GGA-PBEsol gives the (1 0 0) facet of CdMg2O3 [C2/m, no. 12] (13.2 Å thick film) an E_vac − E_CBM of 3.07 eV.

TPSS predicts that the (10-10) facet of AlN (13.5 Å thick film) has an E_vac − E_CBM of 2.76 eV. When AlN (P63mc) is measured, the electron affinity is 1.9 eV.

vdW-DF-cx gives the (001) surface of MgO [Fm-3m] (10.5 Å film) an E_vac − E_CBM of 1.22 eV. In experiments on MgO (Fm-3m), the electron affinity is 1 eV.

AM05 predicts that the (1 0 0) facet of ordered Mg0.5Zn0.5O [C2/m, no. 12] (19.3 Å thick film) has an E_vac − E_CBM of 2.63 eV.

revPBE+D3 predicts that a two-dimensional structure of beta-InSe (2 monolayers) has an E_vac − E_CBM of 4.42 eV. When InSe (layered, R3m) is measured, the electron affinity is 4.45 eV (few layers).

r²SCAN+rVV10 gives the (0 0 1) facet of ordered Si0.5Ge0.5 [C2/c, no. 15] (4.8 Å film with H-terminated surfaces) an E_vac − E_CBM of 2.94 eV.

GGA-PBEsol gives a two-dimensional structure of Mo3Te2Se4 an E_vac − E_CBM of 3.74 eV.

HSE06@PBE gives the (100) surface of Ag2InGaSe4 [I-4] (9.0 Å film) an E_vac − E_CBM of 4.80 eV.

GGA-PBE predicts that the (11-20) facet of geikielite (TiMgO3) (7.6 Å thick film) has an E_vac − E_CBM of 4.01 eV.

PBEsol+D3 gives the (1 1 0) facet of CsCl-type RbI (9.2 Å thick film) an E_vac − E_CBM of 1.46 eV. Experimentally, RbI (Fm-3m) has an electron affinity of 1.2 eV.

GGA-PBEsol predicts that the (1 1 0) facet of orthorhombic tridymite (SiO2) [C2221, no. 20] (13.1 Å thick film) has an E_vac − E_CBM of 4.85 eV. As measured, SiO2 (phase not stated) has an electron affinity of 0.9 eV.

HSE06@PBE gives a two-dimensional structure of Janus SnSSe [P3m1, no. 156] (2 monolayers) (remark: doubtful) an E_vac − E_CBM of 4.85 eV.

WC gives the (0 1 0) facet of SnGe4STe4 [Cm, no. 8] (8.4 Å thick film) an E_vac − E_CBM of 4.01 eV.

r²SCAN predicts that the (110) surface of SnWO4 [I41md] (9.5 Å film) has an E_vac − E_CBM of 4.21 eV.

GGA-PBEsol gives a sheet of Ge4Se3Te (remark: doubtful) an E_vac − E_CBM of 3.47 eV.

rev-vdW-DF2 predicts that a two-dimensional structure of Mo4S5SeTe2 [Cm, no. 8] (2 monolayers) (remark: doubtful) has an E_vac − E_CBM of 3.89 eV.

GGA-PBE gives the (100) surface of Sr2HfTiO6 [I4/m] (5.6 Å film) an E_vac − E_CBM of 1.69 eV.

HSE06@PBE gives a two-dimensional structure of HAlO2 an E_vac − E_CBM of 1.12 eV.

LDA predicts that the (11-20) facet of RbSbF6 [R-3, no. 148] (11.6 Å thick film) has an E_vac − E_CBM of 4.94 eV.

LDA predicts that a (110)-oriented film of InP (ca. 12 Å thick, outermost phosphorus exchanged for antimony) has an E_vac − E_CBM of 4.09 eV.

PBE+D3(BJ) gives the (10-10) surface of wurtzite AlP [P63mc] (13.4 Å film) an E_vac − E_CBM of 3.83 eV.

HSE06@PBE gives the (1 0 0) facet of ordered Cd0.5Hg0.5S [Pmn21, no. 31] (6.3 Å thick film) an E_vac − E_CBM of 4.06 eV.

LAK predicts that the (11-20) surface of CaCN2 [R-3m] (7.4 Å film) has an E_vac − E_CBM of 1.55 eV.

HSE06@PBE gives a sheet of alpha-SnSe [Pnma] (4 layers) an E_vac − E_CBM of 3.51 eV. In experiments on SnSe (orthorhombic (GeS-type, Pnma)), the electron affinity is 4.03 eV ((100) face, photoemission plus optical absorption).

r²SCAN gives the (11-20) facet of AlGaNP [P3m1, no. 156] (3.5 Å thick film) an E_vac − E_CBM of 3.10 eV.

GGA-PBE predicts that a sheet of SnGeSeTe [Pmc21] (1 layer) (remark: doubtful) has an E_vac − E_CBM of 3.32 eV.

GGA-PBEsol predicts that the (1 1 0) facet of ordered Sn0.5Si0.5O2 [C2221, no. 20] (5.1 Å thick film) has an E_vac − E_CBM of 5.53 eV.

rev-vdW-DF2 gives the (0 1 0) facet of ordered Ge0.5Sn0.5O2 [Cmmm, no. 65] (13.3 Å thick film) an E_vac − E_CBM of 6.55 eV.

HSE06@PBE gives the (010) surface of Al5PAs4 [Cm] (6.0 Å film) an E_vac − E_CBM of 4.89 eV.

WC gives a two-dimensional structure of CrIBr2 an E_vac − E_CBM of 4.49 eV.

r²SCAN gives the (0 1 0) facet of TiSiN2O [Cc, no. 9] (8.7 Å thick film) an E_vac − E_CBM of 3.17 eV.

GGA-PBEsol gives the (11-20) facet of ordered Ge0.5Si2.5C [R3m, no. 160] (6.5 Å thick film) an E_vac − E_CBM of 4.54 eV.